With vdW-DF-cx, we obtain for Sc2Mg2N (R-3m) a V/N of 18.5 Å3/atom.
Calculations on trigonal MgBe₂N₂ (P3̄m1) with vdW-DF-cx yield a V/N of 7.7 Å3/atom. As measured, it has a volume of 7.70 Å³/atom (diffraction).
With r²SCAN, we obtain for cubic Sc₃ZrO (Pm3̄m) (spin-unpolarized) a V/N of 18.5 Å3/atom.
With GGA-PBEsol, we obtain for inverse perovskite Ca₃SnO a V/N of 21.8 Å3/atom. Experimentally, it has a volume of 22.59 Å³/atom (diffraction).
Calculations on WC-type hafnium nitride with r²SCAN yield a V/N of 12.0 Å3/atom. Experimentally, HfN (Fm-3m) has a volume of 11.53 Å³/atom (diffraction).
With r2SCAN+rVV10, we obtain for CuSi2N3 (Cmc21) a V/N of 9.8 Å3/atom.
With r²SCAN, we obtain for tetragonal DyNi₂Si₂ (I4/mmm) a V/N of 14.7 Å3/atom.